First-principles data

(110)-oriented HgNa2O2 surface in I4/mmm, 7.4 Å thick film | HSE06@PBE | ionization potential 6.15 eV
GaInSeTe in R3m, sheet, number of layers: 3 | HSE06 (remark: doubtful) | ionization potential 5.06 eV
(11-20)-oriented B2NP surface in P3m1, 5.8 Å thick film | optB88-vdW | ionization potential 5.49 eV
FeNiB2 in P21/m, (010) surface, 7.5 Å film | PBE (remark: doubtful) | ionization potential 5.30 eV
ordered Mg0.5Zn0.5Se, (11-20) film, ~8 Å thick ({110} of the parent cubic lattice), outermost Se replaced by Te | PBE | ionization potential 5.76 eV
(100)-oriented AlIn2Sb3 surface in I-4m2, 9.2 Å thick film | PBE | ionization potential 4.63 eV
(11-20)-oriented CuPt-ordered In0.5Ga0.5Sb surface, 4.5 Å thick film | PBEsol | ionization potential 4.85 eV
(11-20)-oriented wurtzite CuCl surface, 5.6 Å thick film | PBEsol | ionization potential 5.51 eV
Ga2TeSe, sheet | PBE (remark: doubtful) | ionization potential 5.59 eV
(010)-oriented ordered GeS0.2Te0.8 surface in Cm, 4.1 Å thick film | PBE | ionization potential 4.51 eV
tungstenite (WS2) in P6_3/mmc, sheet, number of layers: 3 | HSE06@PBE | ionization potential 5.42 eV [lab value: WS2 (R3m): ionisation energy 5.74 eV (film, 1 layer)]
brucite MgH2O2, sheet, 1-layer-thick film | PBE+D3(BJ) | ionization potential 4.53 eV
GaAl2Sb3 in P3m1, (11-20) surface, 8.8 Å film | PBE | ionization potential 4.75 eV
(001)-oriented rock salt PbTe surface in Fm-3m, 9.8 Å thick film | HSE06 | ionization potential 4.90 eV [lab value: PbTe (Fm-3m): ionisation energy 5 eV (photoemission threshold)]
(11-20)-oriented ordered CdS0.8Se0.2 surface in R3m, 6.3 Å thick film | HSE06@PBE | ionization potential 6.48 eV
(11-20)-oriented HgKAs surface in P6_3/mmc, 9.0 Å thick film | PBE+D3 | ionization potential 3.82 eV
GeTiO3, sheet | LDA | ionization potential 5.91 eV
GaAl3As4 in R3m, (11-20) surface, 4.0 Å film | LDA | ionization potential 5.71 eV
ordered Sb2S1.5Se1.5 in Pmn2_1, sheet, number of layers: 2 | LDA | ionization potential 5.53 eV
(001)-oriented AlPO4 surface in P2_1, 4.5 Å thick film | PBEsol | ionization potential 8.27 eV
(010)-oriented Sn2MgO3 surface in P2_1/m, 8.0 Å thick film | PBE | ionization potential 4.32 eV
(11-20)-oriented LuLaO3 surface in P3m1, 3.8 Å thick film | HSE06@PBE | ionization potential 5.80 eV
chalcopyrite BeSiN2 in I-42d, (110) surface, 7.2 Å film | PBE | ionization potential 6.04 eV
As4P3Br3, sheet | PBE (remark: doubtful) | ionization potential 5.40 eV
(10-10)-oriented Al5GaN6 surface in P31m, 9.4 Å thick film | HSE06@PBE | ionization potential 6.76 eV
(110)-oriented SnTiS4 surface in Imma, 10.0 Å thick film | PBE | ionization potential 6.14 eV
(010)-oriented Zn3SSeTe surface in Cm, 4.1 Å thick film | PBE+D3(BJ) | ionization potential 5.77 eV
BiSbTe3, sheet | r2SCAN | ionization potential 5.40 eV
(010)-oriented TaTlS3 surface in Pnma, 7.1 Å thick film | PBEsol | ionization potential 5.94 eV
(010)-oriented BiTl2SbSe4 surface in C2/m, 8.4 Å thick film | LDA | ionization potential 4.80 eV
(110)-oriented GaAs surface, 10.2 Å thick film | SCAN | ionization potential 5.15 eV [lab value: ionisation energy 5.47 eV ((110) face)]
(110)-oriented tetragonal BaO2 surface in I4/mmm, 10.7 Å thick film | HSE06@PBE | ionization potential 4.44 eV